Computed values

ZnMg26O27 (space group Fm-3m, no. 225) | HSE06 hybrid DFT | theoretical electronic band gap 6.35 eV
Zn16SbS15 (space group I-43m, no. 217), spin polarisation off | r2SCAN meta-GGA | V/N 20.1 Å3/atom
SnY2Te (space group P4/mmm, no. 123) | r2SCAN+rVV10 | V/N 29.5 Å3/atom
rock-salt CaS | r2SCAN meta-GGA | net spin moment 0.00 μB per atom
FeSi31 (space group I-43m, no. 217), (411) face, spin polarisation off | r2SCAN meta-GGA (remark: may be polar) | E_surf 1.46 J m⁻²
beta-V2O5 (space group P21/m) | r2SCAN+rVV10 | modulus of rigidity 48 GPa | modulus of elasticity 115 GPa
HfSi31 (space group I-43m, no. 217), (110) face | r2SCAN meta-GGA | E_surf 1.46 J m⁻²
LaRhIn2 (space group Cmcm), (111) surface | r2SCAN+rVV10 | E_vac − EF 3.47 eV
zinc-blende InP (space group F-43m, no. 216) | HSE06+D3 | V/N 24.8 Å3/atom; vs observed: volume = 25.27 Å³/atom (diffraction)
AuSc2 (space group Pnma, no. 62), (112) face | DFT-LDA | E_vac − EF 3.80 eV
Ir2MgY2 (space group Immm, no. 71), (112) face | r2SCAN meta-GGA | E_surf 1.30 J m⁻²
wurtzite AlN (space group P63mc), Be on Al's site | r2SCAN meta-GGA | room-temperature linewidth of the acceptor emission band 0.69 eV
ZnIr2Ca2 (space group Immm, no. 71), (001) face | r2SCAN meta-GGA | E_surf 0.89 J m⁻²
monoclinic Ga2O3, start: r²SCAN | GW (G0W0@r2SCAN) | theoretical electronic band gap 4.84 eV; vs observed: band gap = 4.85 eV (β, approximate)
Heusler AlHfCu2, (331) face | r2SCAN+rVV10 | E_vac − EF 4.13 eV
Zn16BiS15 (space group I-43m, no. 217), spin polarisation off | r2SCAN meta-GGA | ρ 4.47 g/cm^3 | cohesive energy (E_coh) 3.04 eV/atom | DOS at EF 0.38 per eV per atom
LiSc2Os (space group Fm-3m), (111) surface | r2SCAN meta-GGA | E_surf 1.34 J m⁻²
Y2Ir2Cd (space group Immm), (101) surface | r2SCAN meta-GGA | E_surf 1.38 J m⁻²
Mg26AgO27 (space group I4/mmm, no. 139) | r2SCAN meta-GGA | V/N 9.4 Å3/atom
SnAu2Sc2 (space group P4/mbm, no. 127), (310) face | r2SCAN meta-GGA | E_surf 1.18 J m⁻²
Zn16S15Br (space group I-43m, no. 217), (110) face, same orientation, cut at a different position | r2SCAN meta-GGA | E_surf 0.52 J m⁻²
Os2CeB2 (space group Fddd, no. 70), compare: elements | DFT-LDA | V_LDA 14.33 Å3/atom | E_form calculated within the LDA -0.397 eV/atom | maximum local magnetic moment (LDA) 0.00 μ_B
hexagonal VB2, (10-11) face | r2SCAN+rVV10 | E_surf 2.47 J m⁻²
diamond cubic Si (space group Fd-3m, no. 227), (111) face | r2SCAN meta-GGA | E_surf 1.77 J m⁻²; vs observed: surface energy = 1.24 J/m² (single crystal, (111) face, low temperature, cleavage)